Calculations on a neutral Si-site vacancy (3-fold site) in zirconium nickel silicide (Zr3Ni2Si4) in C2/m (supercell of 27 atoms) with r2SCAN yield a N(E) within ~0.4 eV of E_F of 0.476 states/eV per atom.
Calculations on a BaGaSbF(100) slab in P4/nmm (9.6 Å thick film) with PBEsol yield a VBM depth below vacuum of 3.5 eV.
Calculations on a GaB3N3P(11-20) slab in P3m1 (7.2 Å thick film) with HSE06 yield a calculated electronic band gap of 1.5 eV.
Calculations on GaAlNP in P-4m2 with r2SCAN (remark: doubtful: the average over energy may be far from the value at the Fermi level itself, and can even change the other way) yield a N(E) within ~0.4 eV of E_F of 0.078 states/eV per atom.
With PBEsol, we obtain for ordered Cs0.25K0.75NaSe0.5Te0.5 in I4mm a crystallographic density D_x of 3.229 g/cc, an average nearest-neighbor distance of 3.155 angstrom, a cell parameter a of 6.927 angstrom, a c-axis length of 16.19 angstrom, a mean interatomic distance between potassium and its 9 nearest neighbouring atoms of 3.678 angstrom and a mean interatomic distance between cesium and its 9 nearest neighbouring atoms of 3.632 angstrom.
With PET-OMat-S (machine-learned potential), we obtain for neutral antisite S on the Se sublattice (site 3 of 3) in CdZn5S3Se3 in Cm (supercell size: 36 atoms, reference: pure elements) an energy of formation of -0.2 eV.
With LDA, we obtain for a Hf3Rh2CuGaAl2(010) slab in Amm2 (6.2 Å thick film) (remark: doubtful: it includes the strain energy of another functional's geometry) a specific surface energy of 2.6 J/m2.
Calculations on a Zr-for-La substitution in potassium lanthanum titanium oxide (KLaTi2O6) in Imm2 (1/4 substitution) with HSE06 (remark: doubtful) yield a total magnetization of the cell of 0.000 μ_B and a largest single-site spin moment (m_max) of 0.000 μ_B.
With PBEsol, we obtain for neutral antisite Ga on the Hf sublattice in hafnium zirconium gallium antimonide (Hf3Zr7Ga3Sb3) in P-62m (supercell size: 32 atoms, reference: pure elements) an energy of formation of 1.5 eV.
With r2SCAN, we obtain for a neutral N-site vacancy in titanium indium nitride (Ti3InN) in Cmmm (supercell size: 30 atoms, reference: pure elements) an energy of formation of 5.0 eV.
When KAuTe (P63/mmc) is measured, a = 4.646, c = 9.744 Å (diffraction). With r2SCAN, we obtain for potassium gold telluride (KAuTe) in P63/mmc a cell parameter a of 4.714 angstrom and a c-axis length of 9.789 angstrom.
With HSE06, we obtain for thallium iron bromide (TlFeBr3) in Pnma a calculated electronic band gap of 3.3 eV.